| crystal | symmetry | case | method | result | measured |
|---|---|---|---|---|---|
| Pb₂Tl₂S₃ | C2/m | (001) biaxial strain, ε = -2% | r²SCAN+rVV10 | lattice parameter a 13.67 angstrom; unit cell dimension b 4.062 angstrom; lattice constant c 6.908 angstrom; volumetric mass density 8.015 g/cm3; mean nearest-neighbour distance 2.774 angstrom; shortest Tl–neighbor distance in the first coordination shell 2.892 angstrom | - |
| 4H-ZnS | - | - | DFT (r2SCAN) | lattice parameter a 3.808 angstrom; lattice constant c 12.47 angstrom; volumetric mass density 4.133 g/cm3; mean nearest-neighbour distance 2.333 angstrom; shortest Zn–neighbor distance in the first coordination shell 2.333 angstrom; longest center-to-vertex distance in the Zn coordination polyhedron 2.338 angstrom | a = 3.814, c = 12.46 Å (4H); ZnS (phase not stated): density 4.05 g/cm³ |
| BeO | P4₂/mnm | under an applied pressure of 2.5 GPa | DFT (r2SCAN) | lattice parameter a 4.592 angstrom; lattice constant c 2.677 angstrom; volumetric mass density 2.943 g/cm3; mean nearest-neighbour distance 1.608 angstrom; shortest Be–neighbor distance in the first coordination shell 1.608 angstrom; longest center-to-vertex distance in the Be coordination polyhedron 1.667 angstrom | BeO (rutile, P42/mnm) at ambient pressure: density 2.69 g/cm³ (high-temperature form, above about 2050 C); BeO (β, P42/mnm) at ambient pressure: a = 4.75, c = 2.74 Å (high-temperature phase, prepared at 2100 C, X-ray diffraction) |
| VZrTi₂Ge₂ | P4̄m2 | - | DFT (r2SCAN) | lattice parameter a 3.723 angstrom; lattice constant c 7.264 angstrom; volumetric mass density 6.318 g/cm3; mean nearest-neighbour distance 2.623 angstrom | - |
| SiSe₂F₅ | C2/m | - | r²SCAN+D3(BJ) | lattice parameter a 13.64 angstrom; unit cell dimension b 3.516 angstrom; lattice constant c 5.240 angstrom; volumetric mass density 3.728 g/cm3; mean nearest-neighbour distance 1.842 angstrom; β angle of the conventional unit cell 95.02 degrees | - |
| Al₂Ni | Immm | - | DFT (PBEsol) | lattice parameter a 3.109 angstrom; unit cell dimension b 3.181 angstrom; lattice constant c 7.974 angstrom; volumetric mass density 4.744 g/cm3; mean nearest-neighbour distance 2.527 angstrom | - |
| Pb₅S₂Se₂Te | R3m | -2% [0001] uniaxial strain | hybrid DFT (HSE06) | lattice parameter a 4.382 angstrom; lattice constant c 52.28 angstrom; volumetric mass density 7.941 g/cm3; mean nearest-neighbour distance 3.049 angstrom; shortest Te–neighbor distance in the first coordination shell 3.206 angstrom; longest center-to-vertex distance in the Te coordination polyhedron 3.209 angstrom | - |
| PdMo₂Nb₃ | P4/mmm | - | DFT (r2SCAN) | lattice parameter a 3.244 angstrom; lattice constant c 9.528 angstrom; volumetric mass density 9.553 g/cm3; mean nearest-neighbour distance 2.759 angstrom | - |
| RbLiMgSe2 | I-4m2 | - | hybrid DFT (HSE06) | lattice parameter a 4.296 angstrom; lattice constant c 14.31 angstrom; volumetric mass density 3.454 g/cm3; mean nearest-neighbour distance 2.808 angstrom | - |
| InWO₄ | P2₁/c | -1.2% [100] uniaxial strain | DFT (r2SCAN) | lattice parameter a 5.645 angstrom; unit cell dimension b 4.793 angstrom; lattice constant c 5.681 angstrom; volumetric mass density 8.353 g/cm3; mean nearest-neighbour distance 1.968 angstrom; shortest O–neighbor distance in the first coordination shell 1.919 angstrom | - |
| CaSrO₄ | P2/c | - | hybrid DFT (HSE06) | lattice parameter a 6.952 angstrom; unit cell dimension b 3.761 angstrom; lattice constant c 7.206 angstrom; volumetric mass density 3.812 g/cm3; mean nearest-neighbour distance 1.801 angstrom; β angle of the conventional unit cell 117.6 degrees | - |
| MoP | P-6m2 | +1.5% biaxial strain in the (0001) plane | DFT (r2SCAN) | lattice parameter a 3.284 angstrom; lattice constant c 3.153 angstrom; volumetric mass density 7.156 g/cm3; mean nearest-neighbour distance 2.466 angstrom; shortest P–neighbor distance in the first coordination shell 2.466 angstrom; longest center-to-vertex distance in the P coordination polyhedron 2.466 angstrom | unstrained MoP (WC type, P-6m2): a = 3.23, c = 3.2 Å; unstrained MoP (hexagonal, P-6m2): density 7.34 g/cm³ (298 K) |
| MgCdPt2In2 | P-4m2 | - | DFT (r2SCAN) | lattice parameter a 4.504 angstrom; lattice constant c 6.323 angstrom; volumetric mass density 9.794 g/cm3; mean nearest-neighbour distance 2.744 angstrom; shortest Cd–neighbor distance in the first coordination shell 2.773 angstrom; longest center-to-vertex distance in the Cd coordination polyhedron 2.773 angstrom | - |
| CuBaP | P6₃/mmc | - | DFT (r2SCAN) | lattice parameter a 4.190 angstrom; lattice constant c 9.209 angstrom; volumetric mass density 5.500 g/cm3; mean nearest-neighbour distance 2.726 angstrom | a = 4.239 Å (X-ray diffraction) |
| Sc5Al2N7 | R-3m | +0.5% biaxial strain in the (0001) plane | DFT (r2SCAN) | lattice parameter a 3.116 angstrom; lattice constant c 52.80 angstrom; volumetric mass density 4.228 g/cm3; mean nearest-neighbour distance 2.181 angstrom; shortest Al–neighbor distance in the first coordination shell 2.122 angstrom; longest center-to-vertex distance in the Al coordination polyhedron 2.122 angstrom | - |
| Mg2HgZn3O6 | P3m1 | - | DFT (r2SCAN) | lattice parameter a 3.258 angstrom; lattice constant c 16.41 angstrom; volumetric mass density 5.957 g/cm3; mean nearest-neighbour distance 1.980 angstrom | - |
| PdNb2S4Se2 | C2/m | -0.5% uniaxial strain along [010] | r²SCAN+D3(BJ) | lattice parameter a 12.16 angstrom; unit cell dimension b 3.284 angstrom; lattice constant c 9.959 angstrom; volumetric mass density 5.321 g/cm3; mean nearest-neighbour distance 2.425 angstrom; shortest Nb–neighbor distance in the first coordination shell 2.473 angstrom | - |
| Zr₃N₂ | R3̄m | - | DFT (r2SCAN) | lattice parameter a 3.265 angstrom; lattice constant c 23.66 angstrom; volumetric mass density 6.882 g/cm3; mean nearest-neighbour distance 2.297 angstrom; shortest N–neighbor distance in the first coordination shell 2.292 angstrom; longest center-to-vertex distance in the N coordination polyhedron 2.304 angstrom | - |
| Hf2GeN | P63/mmc | -1.2% biaxial strain in the (0001) plane | DFT (r2SCAN) | lattice parameter a 3.205 angstrom; lattice constant c 13.49 angstrom; volumetric mass density 12.27 g/cm3; mean nearest-neighbour distance 2.383 angstrom; shortest Hf–neighbor distance in the first coordination shell 2.243 angstrom; longest center-to-vertex distance in the Hf coordination polyhedron 2.243 angstrom | - |
| Sr2Ru2NiIrAs4 | C222 | -1.2% biaxial strain in the (010) plane | DFT (r2SCAN) | lattice parameter a 5.646 angstrom; unit cell dimension b 12.23 angstrom; lattice constant c 5.652 angstrom; volumetric mass density 7.895 g/cm3; mean nearest-neighbour distance 2.569 angstrom; shortest Ru–neighbor distance in the first coordination shell 2.406 angstrom | - |
| ScGe₂ | Cmcm | (001) biaxial strain, ε = +2% | DFT (r2SCAN) | lattice parameter a 3.951 angstrom; unit cell dimension b 15.33 angstrom; lattice constant c 3.744 angstrom; volumetric mass density 5.572 g/cm3; mean nearest-neighbour distance 2.689 angstrom; shortest Sc–neighbor distance in the first coordination shell 2.820 angstrom | - |
| SnZnP₂ | P4̄m2 | under an applied pressure of 2 GPa | DFT (r2SCAN) | lattice parameter a 3.970 angstrom; lattice constant c 5.581 angstrom; volumetric mass density 4.646 g/cm3; mean nearest-neighbour distance 2.391 angstrom; shortest Sn–neighbor distance in the first coordination shell 2.504 angstrom; longest center-to-vertex distance in the Sn coordination polyhedron 2.504 angstrom | SnZnP2 (chalcopyrite, I-42d) at ambient pressure: density 4.52 g/cm³ (298 K, X-ray) |
| TiPdAl | P63/mmc | +1% biaxial strain in the (0001) plane | DFT (r2SCAN) | lattice parameter a 4.498 angstrom; lattice constant c 5.257 angstrom; volumetric mass density 6.536 g/cm3; mean nearest-neighbour distance 2.607 angstrom; shortest Pd–neighbor distance in the first coordination shell 2.597 angstrom; longest center-to-vertex distance in the Pd coordination polyhedron 2.911 angstrom | - |
| NiVBaP₂ | I4̄m2 | (110) biaxial strain, ε = +0.8% | DFT (PBEsol) | lattice parameter a 3.867 angstrom; lattice constant c 12.61 angstrom; volumetric mass density 5.441 g/cm3; mean nearest-neighbour distance 2.503 angstrom; shortest V–neighbor distance in the first coordination shell 2.298 angstrom; longest center-to-vertex distance in the V coordination polyhedron 2.298 angstrom | - |